Computed values

Nb2Pt (I4/mcm, No. 140), biaxially strained by +0.8% in the (001) plane | hybrid DFT (HSE06) | volume: 18 Å³ per atom
Hf2CoN (Cmcm), -1.6% uniaxial strain along [010] | PET-MAD-S 1.6 (machine-learned potential) | volume: 14 Å³ per atom
S2Sn (P42/nmc, No. 137) | r²SCAN+D3(BJ) | volume: 26 Å³ per atom
Li2O (Fm-3m, No. 225) | hybrid DFT (HSE06) | volume: 8 Å³ per atom; vs experiment: volume 8.19 Å³/atom (diffraction)
Cu2LaZn2 (Fmmm, No. 69) | hybrid DFT (HSE06) | volume: 19 Å³ per atom
Ti2Cu3Ga (R-3m) | DFT-PBEsol | volume: 14 Å³ per atom
HfSeS (P3m1), 1 + 1 superlattice | PET-OMAD-S+D3(BJ) (machine-learned potential) | volume: 21 Å³ per atom
Mo2P3 (P-6m2, No. 187), biaxially strained by +0.75% in the (0001) plane | OFR2 | volume: 16 Å³ per atom
K3O4V (I-42m, No. 121), biaxially strained by +1% in the (001) plane | PET-OMat-S (machine-learned potential) | volume: 21 Å³ per atom; vs experiment: unstrained K3O4V (I-42m): volume 17.82 Å³/atom (diffraction)
Ga2Al2Te5S (Cm) | r²SCAN+D3(BJ) | volume: 28 Å³ per atom
TeZn (P6422, No. 181), biaxially strained by +2.4% in the (11-20) plane | BEEF-vdW | volume: 28 Å³ per atom; vs experiment: unstrained TeZn (F-43m): volume 28.22 Å³/atom (diffraction)
Ba2BiNbO6 (R-3, No. 148) | PET-OMat-S (machine-learned potential) | volume: 16 Å³ per atom
BaH5La (C2/c, No. 15) | DFT-PBEsol | volume: 15 Å³ per atom
fluorite-type O2Sn | SCAN | volume: 11 Å³ per atom; vs experiment: O2Sn (P42/mnm): volume 11.91 Å³/atom (diffraction)
Ba2O6PSb (Fm-3m, No. 225) | SevenNet-l3i5+D3(BJ) (machine-learned potential) | volume: 13 Å³ per atom
ClI3Ti (P63mc, No. 186), under 6 GPa | HSE06+D3 | volume: 31 Å³ per atom
OSSb (I4/mmm, No. 139) | AM05 | volume: 18 Å³ per atom
ZrNi2P2 (I4/mmm) | optB86b-vdW | volume: 13 Å³ per atom
BiCdInMg (Pmmm, No. 47), [001] axis strained uniaxially by -1.6% | DFT (LDA) | volume: 24 Å³ per atom
TiAl3-type InPd3 (I4/mmm, No. 139), biaxially strained by +2% in the (110) plane | DFT (r2SCAN) | volume: 16 Å³ per atom
Ag2AuCl6Na3 (C2/m, No. 12) | BEEF-vdW | volume: 30 Å³ per atom
ZrSe2 (R-3m), +0.75% biaxial strain in the (0001) plane | r²SCAN+D3(BJ) | volume: 27 Å³ per atom
AgCaSe4SrY (P2/m, No. 10), biaxially strained by -1.6% in the (001) plane | DFT-PBEsol | volume: 25 Å³ per atom
AgGaHf2 (Fm-3m, No. 225) | DFT (r2SCAN) | volume: 19 Å³ per atom
AgMg2Ni (Fm-3m, No. 225) | BEEF-vdW | volume: 17 Å³ per atom
AgP2Pt5Y2 (I4mm, No. 107) | PET-MAD-S 1.6 (machine-learned potential) | volume: 18 Å³ per atom
GaAlNAs (Cc) | DFT-PBEsol | volume: 16 Å³ per atom
WO3 (Pbcm) | DFT (r2SCAN) | volume: 14 Å³ per atom; vs experiment: WO3 (P21/c): volume 13.22 Å³/atom (diffraction)
In2O6Zn3 (R3m, No. 160), biaxially strained by +3% in the (0001) plane | r²SCAN0 | volume: 13 Å³ per atom
B1 OSr | DFT-PBEsol | volume: 17 Å³ per atom; vs experiment: volume 14.99 Å³/atom (diffraction)
PtTe (R3m) | TM | volume: 22 Å³ per atom; vs experiment: PtTe (P63/mmc): volume 19.93 Å³/atom (diffraction)
wurtzite BP, [11-20] axis strained uniaxially by +1.6% | DFT (r2SCAN) | volume: 12 Å³ per atom; vs experiment: unstrained BP (F-43m): volume 11.77 Å³/atom (diffraction)